Crystal	Symmetry	System	Functional	Remark	Result	observed
L12-ordered PtFe3	-	+1% equibiaxial strain in (001)	PBE	-	ρ_calc 11.57 g/cc; nearest-neighbor distance averaged over all atoms 2.628 Å; min. Pt–1NN distance 2.628 Å; maximum distance from Pt to its first-shell neighbors 2.665 Å; relative change in the (001) interplanar spacing -1.872 %	-
trigonal W2NbCN2	P3m1, no. 156	-	BLYP	-	computed energy band gap 0.0 eV	-
WMoN2	P63/mmc	-	PBE	-	ρ_calc 12.50 g/cc; nearest-neighbor distance averaged over all atoms 2.170 Å; cell parameter a 2.866 Å; cell length c 11.49 Å; average W-site bond length (6 nearest neighbors) 2.147 Å	-
wurtzite cadmium selenide	-	-	HSE06@PBE	-	computed energy band gap 1.5 eV	band gap 1.74 eV (hexagonal)
rhombohedral lutetium gallium aluminum oxide Lu2GaAlO6	R3, no. 146	-	MACE-MPA-0 (machine-learned potential)	-	heat of formation -3.2 eV/atom	-
SrMnO3	Pm-3m	-	RPBE	not the ground state	bulk modulus B 139 GPa	SrMnO3 (4-layer polytype, P63/mmc): bulk modulus 136 GPa (powder, compression in nitrogen medium to 40 GPa)
monoclinic zinc metasilicate	Cm, no. 8	-	PBEsol	-	computed energy band gap 1.1 eV	-
cubic lanthanum titanium cobalt oxide La2TiCoO6	Fm-3m, no. 225	-	MACE-MPA-0 (machine-learned potential)	-	mean atomic volume 12 Å³ per atom	-
InAl2AsSb2	I-4m2	-	PET-MAD-S 1.6 (machine-learned potential)	-	heat of formation -0.3 eV/atom	-
orthorhombic In2W2BC	Amm2, no. 38	-	PET-MAD-S 1.6 (machine-learned potential)	-	softest optical mode frequency at q = 0 (negative if unstable) 15.68 cm-1	-
tetragonal cesium indium titanium oxide CsInTi2O6	P4/mmm, no. 123	-	SevenNet-l3i5 (machine-learned potential)	without LO-TO splitting	maximum zone-center phonon frequency (no LO-TO splitting) 775 cm-1	-
trigonal lanthanum indium nitride LaIn2N3	P-3m1, no. 164	-	HSE06	-	computed minimum direct band gap 1.831 eV	-
tetragonal barium hafnium sulfide	P4mm, no. 99	-	optB88-vdW	doubtful: it includes the strain energy of another functional's geometry	heat of formation -2.1 eV/atom	-
tetragonal lead tantalum tin oxide Pb2TaSnO6	P4/mmm, no. 123	-	SevenNet-0 (machine-learned potential)	-	mean atomic volume 14 Å³ per atom	-
tetragonal zirconium tin selenide ZrSnSe4	I-4, no. 82	-	PBEsol	-	ρ_calc 4.833 g/cc; nearest-neighbor distance averaged over all atoms 2.537 Å; cell parameter a 5.753 Å; cell length c 10.92 Å; average Se-site bond length (2 nearest neighbors) 2.543 Å	-
ZrTiNb2N4	R3m	+1% biaxial strain in the (0001) plane	MS2	-	mean density of states in a window of roughly ±0.2 eV centred on EF 0.395 states/eV per atom	-